Computed values

Calculations on Ag3PtAlGa (space group Pm, no. 6) with SevenNet-l3i5 (machine-learned potential) yield a bulk elastic modulus of 97 GPa.

Calculations on La3YSn4 (space group Cm) with DFT (PBEsol) yield a bulk elastic modulus of 64 GPa.

With rigid-ion Morse (force field), we obtain for ZrGeO4 (space group I41/amd, no. 141) a bulk elastic modulus of 234 GPa. In experiments on ZrGeO4 (I41/a), the bulk modulus is 238 GPa (high-pressure angle-dispersive powder X-ray diffraction).

Calculations on SrAgCuGe2 (space group I-4m2, no. 119) with MACE-MPA-0 (machine-learned potential) yield a bulk elastic modulus of 61 GPa.

With SevenNet-l3i5 (machine-learned potential), we obtain for Ta3MoAsP3 (space group Amm2, no. 38) a bulk elastic modulus of 210 GPa.

With HSE06 hybrid DFT, we obtain for Ti4CoIr3As4 (space group P-43m) a bulk elastic modulus of 193 GPa.

With DFT (PBEsol), we obtain for K2Li2ThS4 (space group C2/m) a bulk elastic modulus of 33 GPa.

With MACE-MPA-0 (machine-learned potential), we obtain for Ta3W4Mo2 (space group P-3m1, no. 164) a bulk elastic modulus of 318 GPa.